Q: What does GGA-PBE give for ZrPbSc2O6 (P4/mmm, no. 123)?
A: The volumetric mass density is 6.205 g/cm³, the mean nearest-neighbour (NN) spacing is 2.153 angstrom, the lattice constant a is 3.958 angstrom, the cell length c is 8.276 angstrom and the average of the 12 shortest interatomic distances from the Zr site is 2.626 angstrom.

Task: estimate the GGA-PBEsol result for Heusler InAu2Yb.
Answer: volumetric mass density 14.22 g/cm³, mean nearest-neighbour (NN) spacing 2.957 angstrom, lattice constant a 6.829 angstrom and average of the 8 shortest interatomic distances from the Yb site 2.957 angstrom
As measured, it has a = 6.86 Å.

Task: estimate the PBE+D3(BJ) result for BiMoBr (P-6m2, no. 187).
Answer: volumetric mass density 9.274 g/cm³, mean nearest-neighbour (NN) spacing 2.773 angstrom, lattice constant a 3.299 angstrom, cell length c 14.63 angstrom and average of the 3 shortest interatomic distances from the Bi site 2.885 angstrom

Task: estimate the PBE+D3(BJ) result for ZrWSe4 (P2/m).
Answer: volumetric mass density 7.664 g/cm³, mean nearest-neighbour (NN) spacing 2.587 angstrom, lattice constant a 6.041 angstrom, cell length b 3.485 angstrom, cell length c 6.081 angstrom and ∠(a, c) of the conventional cell 90.07 degrees